Experimentally, InSb (F-43m) has a band gap of 0.17 eV (zincblende, 300 K). rVV10 predicts that zinc-blende indium(III) antimonide (space group F-43m) has a theoretical E_gap of 0.00 eV.
When Ba5(BO3)3F (Pnma) is measured, the optical gap is 5.3 eV (orthorhombic, Sr5(BO3)3F type, single crystal, 300 K, optical absorption). B3LYP gives orthorhombic Ba5(BO3)3F (space group Pnma) (on the r2SCAN structure) a theoretical E_gap of 6.04 eV.
In experiments on Sn (Fd-3m), a = 6.489 Å (gray, 298 K). r2SCAN+D4 predicts that α-elemental tin has a cell parameter a of 6.543 angstrom.
r2SCAN+D4 predicts that CuSO4·5H2O (space group P-1) has a magnetic moment of 0.05 μB/atom.
Experiment gives K3SmGa3B12S12I (P6322) an optical gap of 2.35 eV (diffuse reflectance). BLYP gives K3SmGa3B12S12I (space group P6322) (remark: 4f levels left out) a theoretical E_gap of 2.47 eV.
Experiment gives PdPb2 (I4/mcm) a volume of 22.95 Å³/atom (diffraction). PBE0 gives tetragonal PdPb2 (space group I4/mcm) a cell volume per atom of 23.5 Å3/atom.
revTPSS gives olivine-type cadmium orthogermanate (space group Pnma) a theoretical lowest direct bandgap of 1.17 eV.
When GdRh2 (Fd-3m) is measured, the formation enthalpy is -196.2 kJ/mol (powder, direct synthesis calorimetry). DFT-r2SCAN gives GdRh2 (space group Fd-3m) an enthalpy of formation of -0.74 eV/atom.